First-principles data

Within r2SCAN meta-GGA, FeSbSe (P2_1/c) (biaxial ε_∥ = -1.2%, (001) plane) is found to have a unit-cell edge length a of 6.128 angstrom, a lattice parameter b of 6.023 angstrom, a c-axis lattice parameter of 6.222 angstrom, a ρ_calc of 8.062 g/cm3, a mean NN distance of 2.376 angstrom and a shortest bond length from Fe to its first coordination sphere of 2.304 angstrom. In the lab, unstrained FeSbSe (arsenopyrite type, P21/c) shows a density of 7.65 g/cm³ (298 K, X-ray density).

W2Zr3 (I4/mmm) ([001] axis strained uniaxially by +1.6%) was studied in r2SCAN meta-GGA, where its avg. transverse strain ε_T equals -0.514 %.

Within HSE06 hybrid DFT, Al3CoW4 (Cm) is found to have a magnetic moment per atom of 0.3 μ_B/atom.

Within DFT (PBEsol), BiCaBaBr (R-3m) ([1-100] axis strained uniaxially by -1.5%) (remark: doubtful) is found to have an electron effective mass m* of 0.65 m₀.

Sn5S2Se2Te (C2/m) was studied in PET-OMat-S (machine-learned potential) (remark: without LO-TO splitting), where its ω_max(Γ) equals 160 cm⁻¹.

Within PET-OMAD-S (machine-learned potential), NbZrCAs (P-3m1) (+2.4% (10-10) biaxial strain, out-of-plane dimension fixed) is found to have an elastic strain energy of 22.48 meV/atom and a mean in-plane stress σ_∥ (positive = tensile) of 9.379 GPa.

Within DFT (PBEsol), CaRbSbI6 (P312) is found to have an elastic stiffness constant C33 of 6.31 GPa, an elastic stiffness constant C44 of 4.16 GPa, a Poisson's ratio (Voigt–Reuss–Hill average) of 0.333, a polycrystalline longitudinal sound velocity of 1.779 km s⁻¹, a shear sound speed (polycrystalline) of 0.891 km s⁻¹ and an elastic Debye temperature θ_D of 82.55 K.

BaSiF6 (R-3) was studied in DFT (PBEsol), where its ΔE_f equals -3.5 eV atom⁻¹. In experiments on BaSiF6 (R-3m), the formation enthalpy is -2894 kJ/mol (298 K).

HfPbSe3 (Pm-3m) was studied in DFT (PBEsol), where its minimum optical phonon frequency ω_min at the Γ point (imaginary modes negative) equals -90.63 cm⁻¹.

Within rev-vdW-DF2, Ta2PtTe6 (C2/m) (P = 1 GPa) is found to have a calculated bandgap of 0.0 eV.

Within DFT (PBEsol), AlInZnTe4 (I-4) is found to have a volume of 31 A^3/atom.

zincblende SnTe was studied in DFT-LDA, where its power reflection coefficient at 589 nm equals 30.87 %, its 589 nm refractive index equals 3.165, its k (589 nm) equals 0.983, its 193 nm refractive index equals 0.976 and its k (193 nm) equals 1.566. Measurements on SnTe (Fm-3m) find a refractive index of 6.5 (at 1000 nm, 298 K).

Within HSE06 hybrid DFT, Be4CsAs3 (P4/mmm) ([001] axis strained uniaxially by +1.5%) is found to have a calculated bandgap of 1.1 eV.

Co3Pd2Fe3 (P3m1) was studied in HSE06 hybrid DFT, where its magnetic moment per atom equals 2.0 μ_B/atom.

Within HSE06 hybrid DFT, AuSrS2 (R-3m) (remark: without LO-TO splitting) is found to have an ω_max(Γ) of 384 cm⁻¹.

Within PET-MAD-S 1.6 (machine-learned potential), PtLiBa (P4/nmm) is found to have a minimum optical phonon frequency ω_min at the Γ point (imaginary modes negative) of 52.54 cm⁻¹.

Within r2SCAN meta-GGA, B2 WMo (Pm-3m) (-1% biaxial strain in the (001) plane) (remark: without LO-TO splitting) is found to have an ω_max(Γ) of 194 cm⁻¹.

Within DFT (PBEsol), Mn2CrMgB4 (Pmmm) is found to have a ΔE_f of -0.4 eV atom⁻¹.

GaCu2AuS4 (C2) was studied in r2SCAN meta-GGA, where its electronic density of states near the Fermi level (within about 0.4 eV) equals 0.577 states/eV per atom and its E − E(I-42m ordering) equals -1.230 meV/atom.

RhTiP (Pnma) (in the unit cell of ZrRhP) was studied in DFT-LDA, where its calculated bandgap equals 0.0 eV.

Within r2SCAN meta-GGA, MnRuSi2 (P21) is found to have an electronic density of states near the Fermi level (within about 0.2 eV) of 0.571 states/eV per atom, a spin polarisation near the Fermi level of 0.21 % and a maximum site-projected spin moment of 2.529 Bohr magnetons.

Co2Pu (Fd-3m) was studied in MACE-MPA-0 (machine-learned potential), where its K_0 equals 149 GPa.

Within r2SCAN meta-GGA, Au4PdCa5 (P4/mmm) (remark: doubtful: the k-mesh, or the interpolation on it, may be too coarse) is found to have an electronic density of states near the Fermi level (within about 0.2 eV) of 0.520 states/eV per atom.

GaAlS2Te (Cc) was studied in HSE06 hybrid DFT, where its ρ_calc equals 3.692 g/cm3 and its mean NN distance equals 2.340 angstrom.

Ga2Al2N3P (R3m) (+0.5% biaxial strain in the (0001) plane) was studied in r2SCAN meta-GGA, where its electronic density of states near the Fermi level (within about 0.2 eV) equals 0.069 states/eV per atom, its elastic strain energy equals 0.584 meV/atom and its mean in-plane stress σ_∥ (positive = tensile) equals 1.494 GPa.

SiSn (P63/mmc) was studied in SCAN, where its electronic density of states near the Fermi level (within about 0.2 eV) equals 0.480 states/eV per atom and its mean Fermi velocity ⟨v_F⟩ equals 11.05 10⁵ m/s.

Within TASK, Al3B3P4As2 (P3m1) is found to have a calculated smallest direct gap of 1.335 eV.

La2NiSe4 (Fmmm) was studied in DFT (PBEsol), where its ΔE_f equals -1.4 eV atom⁻¹.

Within TM, NiPdFeCo (P2/m) is found to have a magnetic moment per atom of 1.4 μ_B/atom. As measured, Fe0.25Co0.25Ni0.25Pd0.25 (alloy, Fm-3m) has a saturation moment per atom of 1.478 μB (magnetization isotherm at 50 K).

Within EAM (force field), Cu2PtAg (P2/c) (biaxial ε_∥ = -1%, (001) plane) is found to have an elastic strain energy of 2.071 meV/atom and a mean in-plane stress σ_∥ (positive = tensile) of -2.477 GPa.

AlCoSrO6 (P-31c) was studied in PET-OMat-S (machine-learned potential), where its K_0 equals 90 GPa.

Within HSE06 hybrid DFT, PbCoZrLi (P4_2/mmc) is found to have a calculated bandgap of 0.0 eV.